compound  space group  case  method  result  observed
orthorhombic InS  Pnnm  -  DFT-PBEsol  unit cell dimension a 4.376 angstrom; lattice parameter b 10.68 angstrom; unit cell dimension c 3.950 angstrom; density ρ 5.283 g cm⁻³; average nearest-neighbour interatomic distance 2.517 angstrom; smallest interatomic separation 2.517 angstrom  a = 4.451, b = 10.65, c = 3.946 Å (orthorhombic, single crystal, 275 K, single-crystal X-ray diffraction, on the paper's own axes), density 5.2 g/cm³ (orthorhombic, 298 K)
ordered WSe0.5Te1.5  #6  -  PBE+D3(BJ)  unit cell dimension a 6.175 angstrom; lattice parameter b 3.419 angstrom; unit cell dimension c 13.52 angstrom; density ρ 9.650 g cm⁻³; average nearest-neighbour interatomic distance 2.672 angstrom; conventional unit cell angle β 90.58 deg  -
ThCr2Si2-type BaPd2As2  -  -  DFT-PBE  unit cell dimension a 4.530 angstrom; unit cell dimension c 10.67 angstrom; density ρ 7.588 g cm⁻³; average nearest-neighbour interatomic distance 2.773 angstrom; smallest interatomic separation 2.592 angstrom  a = 4.489, c = 10.322 Å (ThCr2Si2-type tetragonal, single crystal, 300 K, powder X-ray diffraction)
AgTlTe  #62  As atom occupying a Te lattice site, 1 out of 8  DFT (r2SCAN)  unit cell dimension a 8.944 angstrom; lattice parameter b 4.823 angstrom; unit cell dimension c 7.780 angstrom; mean distance between the dopant and its 4 nearest neighbours 2.625 angstrom; change in average atomic volume -1.886 %  -
ordered Ge0.5Si0.5O2  #47  Ga atom occupying a Ge lattice site (site 2 of 2), 1 out of 6  DFT-PBEsol  unit cell dimension a 2.787 angstrom; lattice parameter b 6.105 angstrom; unit cell dimension c 6.139 angstrom; mean distance between the dopant and its 6 nearest neighbours 1.917 angstrom; change in average atomic volume 0.710 %  -
ordered Ga0.5Al0.5Sb  #160  -  DFT-PBEsol  unit cell dimension a 4.343 angstrom; unit cell dimension c 21.27 angstrom; density ρ 4.877 g cm⁻³; average nearest-neighbour interatomic distance 2.655 angstrom; smallest interatomic separation 2.650 angstrom  -
InAl5N6  #156  Si atom occupying a N lattice site (site 4 of 6), 1 out of 24  DFT (r2SCAN)  unit cell dimension a 3.202 angstrom; unit cell dimension c 15.70 angstrom; mean distance between the dopant and its 4 nearest neighbours 2.241 angstrom; change in average atomic volume 3.774 %  -
HgSO4  Pmn21  -  PBE+D3(BJ)  unit cell dimension a 6.616 angstrom; lattice parameter b 4.860 angstrom; unit cell dimension c 4.912 angstrom; density ρ 6.238 g cm⁻³; average nearest-neighbour interatomic distance 1.620 angstrom; average interlayer distance d 4.860 angstrom  a = 6.572, b = 4.778, c = 4.812 Å (diffraction, on the paper's own axes), density 6.47 g/cm³ (rhombic, 293 K)
ordered Ga0.5Al0.5N  #156  Pb atom occupying a Ga lattice site (site 1 of 2), 1 out of 8  DFT (r2SCAN)  unit cell dimension a 3.175 angstrom; unit cell dimension c 10.35 angstrom; mean distance between the dopant and its 4 nearest neighbours 2.221 angstrom; change in average atomic volume 3.733 %  -
Sn2PtS6  #164  As atom occupying a S lattice site (site 1 of 3), 1 out of 24  PBE+D3(BJ)  unit cell dimension a 3.657 angstrom; unit cell dimension c 16.09 angstrom; mean distance between the dopant and its 3 nearest neighbours 2.481 angstrom; change in average atomic volume -0.699 %  -
HgInAlO4  #8  -  DFT-PBE  unit cell dimension a 5.799 angstrom; lattice parameter b 3.348 angstrom; unit cell dimension c 9.531 angstrom; density ρ 7.450 g cm⁻³; average nearest-neighbour interatomic distance 2.022 angstrom; mean interatomic distance between mercury and its 4 nearest neighbouring atoms 2.261 angstrom  -
Sr2CaF6  #164  -  DFT (LDA)  unit cell dimension a 3.933 angstrom; unit cell dimension c 9.601 angstrom; density ρ 4.252 g cm⁻³; average nearest-neighbour interatomic distance 2.365 angstrom; smallest interatomic separation 2.278 angstrom  -